First-principles data

Q: What does SevenNet-0 (machine-learned potential) give for AlLaSn (space group I4/mmm)?
A: The volume is 26.7 Å³/atom.

Task: estimate the r2SCAN meta-GGA result for Au2ZnSiS2Se2 (space group C2).
Answer: hole mass (harmonic mean over directions) 0.778 m_e

Task: estimate the PBEsol on HSE06 bands with spin–orbit coupling result for AlAgS₂ (space group R3̄m).
Answer: electron mobility at 300 K (mean over directions) 214.0 cm²/(V s), electron mobility at 300 K (in the basal plane) 212.9 cm²/(V s), electron mobility at 300 K (along c) 216.2 cm²/(V s), hole mobility at 300 K (mean over directions) 34.57 cm²/(V s), hole mobility at 300 K (in the basal plane) 40.03 cm²/(V s) and hole mobility at 300 K (along c) 23.65 cm²/(V s)

Q: What does PET-OMat-S (machine-learned potential) give for GaNi₂Zn (space group P4/mmm)?
A: The shear modulus (Hill average) is 53.76 GPa, the Young's modulus (Hill average) is 144.3 GPa, the elastic constant C11 is 225.9 GPa, the elastic constant C12 is 89.52 GPa, the elastic constant C13 is 141.8 GPa and the elastic constant C33 is 172.4 GPa.

Task: estimate the DFT (PBEsol) result for Co₂PtTi₃ (space group P4/mmm).
Answer: net magnetic moment 0.17 μB/atom

Q: What does DFT (PBEsol) give for Cd₂MgSeSTe (space group Cm) (remark: doubtful)?
A: The static dielectric constant is 9.7.

Q: What does DFT (PBEsol) give for InYGe₂O₇ (space group C2) ((001) biaxial strain, ε = +2%)?
A: The volume is 13.6 Å³/atom.

Task: estimate the EAM (force field) result for Cu₃Mo (space group Fm3̄m).
Answer: lowest optical phonon at the zone centre (negative if imaginary) 174.8 cm⁻¹

Task: estimate the DFT (PBEsol) result for CuRh₄ (space group I4/m).
Answer: density of states within about 0.4 eV of the Fermi level 1.268 states/eV per atom, shear modulus (Hill average) 131.7 GPa, Young's modulus (Hill average) 339.3 GPa, elastic constant C11 410.1 GPa, elastic constant C12 185.9 GPa and elastic constant C13 204.5 GPa

Q: What does MS-PBEl give for Nb4AsP3 (space group Pmm2) (-3% biaxial strain in the (001) plane)?
A: The density of states within about 0.2 eV of the Fermi level is 0.170 states/eV per atom, the energy relative to the unstrained cell is 34.58 meV/atom and the mean in-plane stress, positive in tension is -11.23 GPa.

Q: What does DFT (PBEsol) give for Y₂SbTe (space group R3m)?
A: The density of states within about 0.2 eV of the Fermi level is 0.607 states/eV per atom, the mean Fermi velocity is 3.526 10⁵ m/s, the shear modulus (Hill average) is 35.21 GPa, the Young's modulus (Hill average) is 89.39 GPa, the elastic constant C11 is 97.53 GPa and the elastic constant C12 is 39.03 GPa.

Task: estimate the PET-OMat-S (machine-learned potential) result for Ti₂Ge (space group I4/mcm).
Answer: formation energy -0.56 eV/atom

Q: What does r2SCAN+SOC give for HfNaKF₆ (space group P312)?
A: The mean electron effective mass is 0.64 m_e.

Q: What does r2SCAN meta-GGA give for CaSr₃Se₈ (space group P2) (under uniaxial strain of +2.4% in the [001] direction, other dimensions fixed) (remark: without LO-TO splitting)?
A: The highest zone-center phonon frequency is 248 cm-1.

Q: What does HSEsol give for TaNb (space group Cmme)?
A: The lowest optical phonon at the zone centre (negative if imaginary) is 66.28 cm⁻¹.

Q: What does DFT (PBEsol) give for In2BiSbSe4 (space group P2/m) (-0.8% biaxial strain in the (001) plane)?
A: The calculated band gap is 0.00 eV.

Q: What does HSE06 hybrid DFT give for AuAs3O8 (space group C2/m)?
A: The volume is 15.1 Å³/atom.

Task: estimate the r2SCAN meta-GGA result for InCoIrLu (space group F4̄3m).
Answer: volume 16.7 Å³/atom

Q: What does MACE-MPA-0 (machine-learned potential) give for AlCuSiO₄ (space group Imma) (remark: without LO-TO splitting)?
A: The highest zone-center phonon frequency is 800 cm-1.

Task: estimate the DFT-LDA result for TiZrN₂O (space group C2/m) (remark: doubtful).
Answer: mean electron effective mass 0.89 m_e

Q: What does r2SCAN-L give for wurtzite BAs (space group P6₃mc) (at a pressure of 8 GPa)?
A: The calculated smallest direct gap is 2.519 eV.
Measurements on BAs (zinc blende, F-43m) at ambient pressure find a smallest direct gap of 4.12 eV (300 K, spectroscopic ellipsometry).

Q: What does DFT-LDA give for VCsSe₂ (space group C2/c) (remark: doubtful: it includes the strain energy of another functional's geometry)?
A: The formation energy is -0.95 eV/atom.

Task: estimate the r2SCAN+D3(BJ) result for As3SbSe2Te4 (space group R3m) (remark: without LO-TO splitting).
Answer: highest zone-center phonon frequency 210 cm-1

Q: What does DD-RSH-CAM give for HgNaCsSe₂ (space group I4̄m2) (cell parameters taken from CsNaHgTe₂)?
A: The calculated band gap is 1.72 eV.